First-principles data

According to DFT (r2SCAN), FeRb2Se2 (Ibam, #72) has a ρ of 4.002 g/cm3, an average nearest-neighbor distance ⟨dNN⟩ of 2.859 Å, an a-axis length of 7.310 Å, a cell parameter along the b axis of 13.77 Å, a c-axis lattice parameter of 6.345 Å and an average of the 10 shortest interatomic distances from the Rb site of 3.640 Å.

At the DFT (r2SCAN) level, TiO2-II shows a modulus of rigidity (Hill average) of 97.18 GPa, a Hill Young's modulus EH of 255.6 GPa, a VRH Poisson's ratio of 0.315, an aggregate compressional wave velocity VP of 9.145 km/s and an isotropic aggregate VS of 4.750 km/s. Measurements on TiO2 (P42/mnm) find a Poisson's ratio of 0.28 (296 K, purity 99.6%, sample density 4.01 g/cm3). Measurements on TiO2 (phase not stated) find a shear modulus of 112 GPa. Measurements on TiO2 (rutile, P42/mnm) find a Young's modulus of 293 GPa (isotropic average), a longitudinal speed of sound of 9.2 km/s (single crystal, 298 K, Hill average from single-crystal constants, Brillouin scattering) and a transverse speed of sound of 5.15 km/s (polycrystal).

At the DFT (r2SCAN) level, K4Li2AlGaP4 (I222) (-1.5% biaxial strain in the (001) plane) (remark: doubtful) shows a hole effective mass (harmonic mean over directions) of 2.175 m_e.

At the hybrid DFT (HSE06) level, NiTa2Br12 (P-1) shows a maximum atom-resolved spin moment of 1.642 Bohr magnetons.

At the DFT (r2SCAN) level, Co4NbTi (P4122, #91) (remark: doubtful) shows a near-Fermi-level density of states (DOS, window half-width ≈ 0.4 eV) of 1.108 states/eV per atom, a spin polarization near EF of -11.25 %, a maximum atom-resolved spin moment of 1.539 Bohr magnetons and a relative energy vs. F-43m ordering of -17.33 meV per atom.

At the MACE-MPA-0 (machine-learned potential) level, Pt2NiCo (P-6m2, #187) shows an elastic tensor component C44 of 64.96 GPa, a VRH Poisson's ratio of 0.337, an aggregate compressional wave velocity VP of 4.597 km/s, an isotropic aggregate VS of 2.281 km/s and a Debye temperature ΘD from the average sound velocity of 318.6 K.

According to DFT (r2SCAN), monoclinic NbAlO4 (under uniaxial strain of -0.75% in the [010] direction) has a volume per atom of 11.7 A^3/atom.

At the WC level, K2MoOCl5 (I4mm) (-2% uniaxial strain along [100]) shows a maximum atom-resolved spin moment of 0.818 Bohr magnetons.

At the DFT (PBEsol) level, Pb2Ba7Li2P12O40 (P-1, #2) shows a volume per atom of 14.3 A^3/atom. Experimentally, Pb2Ba7Li2P12O40 (P-1) has a volume of 14.33 Å³/atom (296 K, diffraction).

At the DFT (r2SCAN) level, GaGe (F-43m, #216) (constrained to the SnGe lattice) shows a bulk modulus of 17 GPa.

At the BLYP level, GaNiSe2 (Amm2, #38) (remark: doubtful: it includes the strain energy of another functional's geometry) shows a relative energy vs. I-42d ordering of 19.28 meV per atom.

At the DFT (r2SCAN) level, ZrAl2BaO6 (R32, #155) (at p = 12 GPa) shows a hole effective mass (harmonic mean over directions) of 0.997 m_e.

According to DFT (r2SCAN), A15 PtMo3 (Pm-3n, #223) has a volume per atom of 15.5 A^3/atom. As measured, it has a volume of 15.50 Å³/atom (diffraction).

According to r2SCAN+SOC, InCu7 (Fm-3m, #225) has a ΔEf of 0.04 eV/atom.

At the MACE-MPA-0 (machine-learned potential) level, Mn2Co3In (P-3m1) shows a minimum optical phonon frequency ω_min at the Γ point (imaginary modes negative) of 80.40 cm-1.

At the MACE-MPA-0 (machine-learned potential) level, SrAg4CS (P-6m2, #187) shows a ΔEf of 0.47 eV/atom.

At the DFT (PBEsol) level, Sn4SSeTe2 (Cmmm, #65) (at p = 1 GPa) shows a volume per atom of 27.6 A^3/atom.

At the PET-MAD-S 1.6+D3(BJ) (machine-learned potential) level, CsRbCu2SSe (Amm2) shows a volume per atom of 32.6 A^3/atom.

According to DFT (r2SCAN), Ga3Zn3Hf (R-3m, #166) (biaxial ε∥ = -1.5%, (0001) plane) has a strain along the (0001) plane normal of 0.691 %.

According to AM05, UPAs (P4/nmm) has a total magnetic moment per atom of 0.42 Bohr magnetons per atom.

At the PET-OMat-S (machine-learned potential) level, CrCs2ClBr5 (I4mm, #107) (+2.4% equibiaxial strain in (001), other strain components zero) shows an E_strain of 1.982 meV per atom and a mean in-plane stress σ∥ (positive = tensile) of 0.344 GPa.

According to DFT (PBEsol), Zn7CaO12 (Im-3, #204) (biaxial ε∥ = +2%, (001) plane) has a near-Fermi-level density of states (DOS, window half-width ≈ 0.4 eV) of 0.876 states/eV per atom, an E_strain of 4.202 meV per atom and a mean in-plane stress σ∥ (positive = tensile) of 3.309 GPa.

At the DFT (PBEsol) level, Fe3U2Ge (P63/mmc, #194) shows a volume per atom of 14.0 A^3/atom.

At the M06 level, Al5P2AsSb2 (R3m) (R3m order with 29% unlike pairs) shows a computed band gap Eg of 1.78 eV.